Computed values

We ran r2SCAN on niobium oxytrifluoride (Cc, #9) and found that its hydrostatic piezoelectric coefficient is 15.6 pC/N, its largest piezoelectric shear coefficient is 30.6 pC/N and its largest coupling of a shear thickness vibration is 14.0 %.
When Ca4Cu3NiV4O16(OH)4 (P-1) is calculated with r2SCAN, the formation energy is -2.2 eV/atom.
We ran r2SCAN, for the best-conducting or the mean polarisation on aluminum (P6_3/mmc, #194) and found that its energy of the lowest plasmon for the best-conducting or the mean polarisation is 16.07 eV.
When VRh3O6 (R3, #146) is calculated with r2SCAN+U, the volume is 10 Å³/atom.
When the (100) surface of BeZn3Se4 (P-43m, #215) is calculated with r2SCAN, the surface energy is 0.7 J/m2.
When the (001) surface of germanium disulfide (P4_2/nmc, #137) is calculated with r2SCAN+rVV10, the ionization potential is 6.3 eV.
When OsRe2C (P-6m2, #187) is calculated with r2SCAN, the density is 19.61 g/cm³, the cohesive energy is 7.75 eV/atom and the states at Fermi level is 0.38 per eV per atom.
When Hg2CaSb2 (I4_1/amd, #141) is calculated with G0W0@r2SCAN (with r2SCAN's spin-orbit coupling added), the calculated least direct gap by G0W0 with spin-orbit coupling is 0.92 eV and the calculated excess of the least direct gap over the band gap by G0W0 with spin-orbit coupling is 0.04 eV.
We ran HSE06 on BaLi2SiTe4 (I-42m, #121) and found that its calculated band gap is 1.4 eV.
We ran r2SCAN+rVV10 on the (1-11) surface of TeSe5 (P1) and found that its surface energy is 0.2 J/m2.
We ran r2SCAN, from the optical spectrum on CdPd5S (P4/mmm, #123) and found that its plasma energy of the free electrons is 3.19 eV.
We ran r2SCAN on Ni2MgY6 (Immm, #71) and found that its resistivity at 300 K is 321 μΩ cm.
When ZnHgCuAgBr6 (C2, #5) is calculated with DD-r2SCANH with spin-orbit coupling, the excess of the least direct gap over the band gap by DD-r2SCANH is 0.00 eV.
We ran r2SCAN+D4 on niobium ditelluride (P6_3/mmc, #194) and found that its bulk modulus is 27 GPa.
We ran r2SCAN+rVV10 on molybdenum dioxide (P6_3/mmc, #194) and found that its formation energy is -2.1 eV/atom. When MoO2 (P21/c) is measured, the formation enthalpy is -140 kcal/mol (298 K).
We ran HSE06 on NbNaO2 (P6_3/mmc, #194) and found that its volume is 11 Å³/atom. Measurements on it find a volume of 11.01 Å³/atom (diffraction).
When NbZr6N7 (R-3, #148) is calculated with r2SCAN, the logarithmic mean energy of the phonons that couple in r2SCAN is 23.3 meV, the London penetration depth without defects in r2SCAN is 44 nm, the coherence length without defects in r2SCAN is 30 nm, the spread of the superconducting gap over the Fermi surface in r2SCAN is 34 % and the product of λ and the phonons' mean square energy in r2SCAN is 1169 meV².
When the (011) surface of Ca2NbO4 (Pbam) is calculated with r2SCAN, the surface energy is 1.0 J/m2.
We ran r2SCANh on WZnO3F2 (C2/m, #12) and found that its magnetic moment is 0.0 μB/atom.
We ran r2SCAN on Mg17Ba2 (R-3m, #166) and found that its ratio of the second-greatest to the greatest of the three principal plasma energies is 0.89, its share of sunlight that a flat surface absorbs is 23 %, its transmittance of daylight through a film 10 nm thick is 24 %, its plasmonic quality −ε1/ε2 at 633 nm is 1.31, its reflectance at 633 nm is 79 % and its contrast of the reflectance between polarisations at 633 nm is 2 points.
When Ta3RhSc2O6F12 (P-3, #147) is calculated with r2SCAN+rVV10, the formation energy is -3.4 eV/atom.
When Na3Au5S4 (Ccc2) (temperature: 300) is calculated with Boltzmann equation in PET-MAD, on a structure that the potential relaxed and DFT didn't, the mean lattice thermal conductivity at 300 K by the Boltzmann equation in a learned potential is 0.57 W/(m K), the lattice thermal conductivity in its best direction at 300 K by the Boltzmann equation in a learned potential is 0.68 W/(m K), the lattice thermal conductivity in its worst direction at 300 K by the Boltzmann equation in a learned potential is 0.39 W/(m K), the ratio of the best direction's lattice thermal conductivity to the worst's at 300 K by the Boltzmann equation in a learned potential is 1.72, the mean lattice thermal conductivity with one isotope of each element at 300 K by the Boltzmann equation in a learned potential is 0.57 W/(m K) and the mean width of the phonons, as a share of their frequency, at 300 K by the Boltzmann equation in a learned potential is 5.00 %.
When Mo2TaLa2TlO12 (P-1, #2) is calculated with r2SCAN, the calculated least direct gap is 3.10 eV.
When the (120) surface of GdBiFe2O6 (Pmn21) is calculated with r2SCAN, the surface energy is 0.9 J/m2.